Computed values

Calculations on Pb6CdZnSe8 (P2/m) with RPBE (remark: doubtful: it includes the strain energy of another functional's geometry) yield an E_f of -0.58 eV atom⁻¹.
Calculations on hexagonal LaZn5 (P6/mmm) ((0001) in-plane biaxial strain of -0.8%) with SevenNet-0 (machine-learned potential) yield a strain energy of 0.697 meV atom⁻¹ and an average of the two in-plane principal stresses (tension taken as positive) of -0.759 GPa.
Calculations on rhombohedral RuCu (R-3m) with PBE yield a theoretical bandgap energy of 0.00 eV.
With r2SCAN, we obtain for ZrTi2VSi4 (Pmm2) (at 8 GPa) a mean atomic volume of 14.5 Å^3/atom.
Calculations on orthorhombic HfGe2VO8 (C222) with PBE yield an E_f of -2.19 eV atom⁻¹.
Calculations on hexagonal BeLa2Sb2Te (P-6m2) (P = 3 GPa) with r2SCAN yield a harmonic average of the effective mass of holes over crystal directions of 0.440 mₑ.
In experiments on unstrained SiC (F-43m), the volume is 10.35 Å³/atom (diffraction). Calculations on 3C-SiC ((111) in-plane biaxial strain of -0.5%) with LDA yield a mean atomic volume of 10.0 Å^3/atom.
Calculations on TaNbO5 (Pm) with r2SCAN (remark: doubtful) yield a theoretical bandgap energy of 2.13 eV.